Calculated properties

crystal	symmetry	functional	remark	result	lab value
Sc2NbMoC3H	R3m	r2SCAN meta-GGA	-	r2SCAN work of adhesion to Mg(0001) 3.09 J m⁻²; Wad/W_coh with Mg(0001) (r2SCAN) 2.53	-
γ-AgI (110) on cubic PbTe (110), lattice match 2	-	r2SCAN+rVV10	-	work of separation W_sep 0.562 J m⁻²; shortest distance across the interface 2.74 Å; interface dipole barrier 0.650 eV	-
monolayer Sb2Te3 on PtTe2	-	r2SCAN+rVV10	-	unrelaxed separation energy per unit area 0.281 J m⁻²; equilibrium interlayer distance deq 3.41 Å; contact work function 4.42 eV; vacuum level change (sheet-covered minus bare surface) -0.0451 eV	-
Fm-3m LiCl(100) on F-43m AlAs(100)	-	r2SCAN+rVV10	-	work of separation W_sep 0.362 J m⁻²; shortest distance across the interface 2.34 Å; interface dipole barrier -2.38 eV	-
cubic AlAs (110) on a spinel ZnAl₂S₄ (110) substrate	-	r2SCAN+rVV10 with HSE06 band edges	-	valence-band edge of the film above that of the substrate 1.45 eV; conduction-band edge of the film above that of the substrate 0.0171 eV	-
monoclinic As₂Te₃ (001) with a rutile IrO₂ (110) overlayer	-	r2SCAN+rVV10 with HSE06 band edges	this method failed a lab check: a barrier's change between two metals on one substrate	n-type SBH -0.0182 eV; p-type SBH 0.683 eV	-
hexagonal YCu₅ (0001) on α-Mg₃Sb₂ (01-11), lattice match 2	-	r2SCAN+rVV10	-	shortest distance across the interface 2.64 Å; interface dipole barrier -0.562 eV	-
Al₂Si₈C₉O	Cm, no. 8	r2SCAN+rVV10	-	shear modulus 170 GPa; modulus of elasticity in tension 404 GPa	-
tetragonal PbClF (001) on tetragonal Ba₂CaWO₆ (001)	-	r2SCAN+rVV10	-	work of separation W_sep 0.715 J m⁻²; shortest distance across the interface 2.40 Å; interface dipole barrier 4.11 eV	-
film of IrRe on a-HfO₂	-	r2SCAN meta-GGA	a learned potential made the glass	work function Φ of the detached electrode 4.80 eV; unrelaxed interfacial separation energy per unit area 2.29 J m⁻²	-
Hf2OsZn	P4/mmm	r2SCAN meta-GGA	-	work of adhesion on sapphire(0001) (r2SCAN) 1.30 J m⁻²; r2SCAN ratio of work of adhesion on sapphire(0001) to work of cohesion 0.33	-
WSe2 on WSi2N4	-	r2SCAN+rVV10 with HSE06 band edges	this method failed a lab check: barrier for holes	valence-band edge of the bottom layer above that of the top layer -0.482 eV	-
P63/mmc Hf3Al3C5(0001) on Fm-3m CaS(100), fit 2	-	r2SCAN+rVV10	-	shortest distance across the interface 2.50 Å; interface dipole barrier 1.77 eV	-
rock-salt KF (100) on an orthorhombic K₂PtS₂ (011) substrate	-	r2SCAN+rVV10 with HSE06 band edges	-	valence-band edge of the film above that of the substrate -4.43 eV; conduction-band edge of the film above that of the substrate 1.57 eV	-
Si (111) with a PdSi overlayer	-	r2SCAN with HSE06 band edges	-	n-type SBH 0.601 eV; p-type SBH 0.518 eV	-
cubic BAs (110) with a hexagonal NbSi₂ (10-10) overlayer	-	r2SCAN+rVV10 with HSE06 band edges	this method failed a lab check: a barrier's change between two metals on one substrate	n-type SBH 1.45 eV; p-type SBH 0.308 eV	-
cubic BaSnO₃ (110) with a hexagonal Sc₅Si₃ (10-10) overlayer	-	r2SCAN+rVV10 with HSE06 band edges	this method failed a lab check: a barrier's change between two metals on one substrate	n-type SBH -0.627 eV; p-type SBH 3.21 eV	-
fcc Cu (111) on cubic ZrB₁₂ (111)	-	r2SCAN+rVV10	-	work of separation W_sep 3.91 J m⁻²; shortest distance across the interface 2.10 Å; ΔΦ (film relative to the substrate) -1.25 eV	-
tetragonal PdSe (001) on monoclinic AlNbO₄ (001)	-	r2SCAN+rVV10	-	work of separation W_sep 0.453 J m⁻²; shortest distance across the interface 2.23 Å; interface dipole barrier 1.03 eV	-
cubic TiN (100) on cubic TiCoSb (100)	-	r2SCAN+rVV10	-	shortest distance across the interface 1.84 Å; interface dipole barrier -0.876 eV	-
2D heterostructure SiH/ZrS₂	-	HSE06 with r2SCAN's spin-orbit shift	unreliable, as it has next to no gap	computed Eg(bottom layer) 1.98 eV; computed Eg(top layer) 2.91 eV	-
tetragonal MgF₂ (110) on tetragonal MgH₂ (110)	-	r2SCAN+rVV10	-	work of separation W_sep 1.52 J m⁻²; shortest distance across the interface 1.95 Å; interface dipole barrier 0.412 eV	-
CaCdHf2O6	P21/m	r2SCAN meta-GGA	-	shear modulus 94 GPa; modulus of elasticity in tension 240 GPa	-
coesite (silicon(IV) oxide)	-	r2SCAN meta-GGA	-	volume per atom 11 Å3/atom	volume = 11.38 Å³/atom (diffraction)